Calculations on the calcium aluminum arsenide CaAl2As2 (space group R-3m, #166) with DFT-r2SCAN yield a hole effective mass mh* harmonically averaged over directions of 0.196 m0.
Calculations on BC8 Si (+3% strain along [110], no Poisson relaxation) with DFT-r2SCAN yield an energy relative to the unstrained structure of 9.432 meV/atom and a uniaxial stress (tension positive) of 5.375 GPa.
Calculations on CdPb3SSe3 (space group Imm2, #44) (Imm2-type order, 50% pairs of dissimilar atoms) with DFT (LDA) (remark: doubtful: the gap is so narrow that the bands may be inverted) yield a hole effective mass mh* harmonically averaged over directions of 0.128 m0.
With DFT-r2SCAN, we obtain for Ir4CoAl5 intermetallic (space group P4/mmm, #123) (+2.4% equibiaxial strain in (001)) a net spin moment of 0.1 μB/atom.
With optB88-vdW, we obtain for Hf3Sn2 intermetallic (space group P4/mbm, #127) a lowest zone-center optical phonon frequency (negative if imaginary) of 48.15 cm^-1.
With GW (G0W0@HSE06), we obtain for SiP (space group C2/m, #12) a calculated bandgap energy of 1.8 eV. When SiP (Cmc21) is measured, the band gap is 1.71 eV.
With PBEsol+D3(BJ), we obtain for Cs2KRbMg2Cd2Sb4 (space group Fmm2, #42) (remark: doubtful: the gap is so narrow that the bands may be inverted) a hole effective mass mh* harmonically averaged over directions of 0.378 m0.
With PET-MAD-S 1.6+D3(BJ) (machine-learned potential), we obtain for CH4N2Se (space group Pmc21) (at 3 GPa) an average volume per atom of 9 Å³/atom.
Calculations on Y2W (space group I4/mmm) with DFT-PBEsol yield an average volume per atom of 25 Å³/atom.
Calculations on the calcium tin chloride CaSnCl4 (space group C2/m, #12) with DFT-HSE06 yield a calculated bandgap energy of 3.9 eV.
Calculations on CH4N2S (space group P21212) with rVV10 yield a me* of 1.21 m0.
With GW (G0W0@HSE06), we obtain for the potassium silver mercury sulfide KAgHgS2 (space group C2/m, #12) a calculated smallest direct gap of 1.511 eV.
With DFT-r2SCAN, we obtain for AgCu3Al3 intermetallic (space group I4mm, #107) a DOS within ~0.2 eV of EF of 0.195 states/eV per atom.
With RPA@r2SCAN, we obtain for IrRh3 intermetallic (space group Pm-3m, #221) a formation enthalpy of 0.0 eV per atom.
With DFT-PBEsol, we obtain for c-BN (+1% equibiaxial strain in (111)) an energy relative to the unstrained structure of 3.628 meV/atom and an average in-plane stress (tensile positive) of 10.19 GPa.
Calculations on the cesium nickel fluoride Cs2NiF5 (space group P4/mmm, #123) with DFT-HSE06 yield a maximum site-projected spin moment of 0.884 μB.